Calculated properties

W3MoS8 in P-6m2; HSE06 with spin-orbit coupling; calculated band-gap energy: 1.28 eV [measured: Mo0.25W0.75S2 (alloy, P63/mmc): optical gap 1.9 eV (1 layer, reflectance contrast at room temperature)]
Ga4GeAs3 in P-43m, #215; r2SCAN; E_form: -0.27 eV/atom
Ra3(AsO4)2 in P-3m1, #164; r2SCAN (remark: without LO-TO splitting); top zone-centre optical mode: 844 cm⁻¹
Cs6K6Ge8Ta6Si4O45 in C2; r2SCAN; weighted surface energy of the Wulff shape: 0.35 J m⁻²; Wulff area ratio A_{hkl}/A_total for the dominant form: 74 %
lithium tetrasilicate in P-1, #2; HSE06; calculated minimum direct band gap: 7.11 eV
AgZn6AlTe2S6 in Pmn21, #31; r2SCAN; volume: 22.1 Å³/atom
Mg3Ga8Al2Sn3P16 in Pmn21, #31; HSE06; calculated band-gap energy: 1.99 eV
Co2GaGe in Fm-3m, #225; r2SCAN; net spin moment: 0.36 μB/atom
TiFe2Ni8Ga4Ge in P4/mmm; r2SCAN; volume: 11.9 Å³/atom
cupric chromate in P-1, #2; r²SCAN+U+rVV10; volume: 12.3 Å³/atom
Cu4Mg8Al3GeSe16 in P-42m, #111; r²SCANh; calculated band-gap energy: 0.82 eV
Mg3(BO3)2 in R-3; HSE06; calculated band-gap energy: 7.21 eV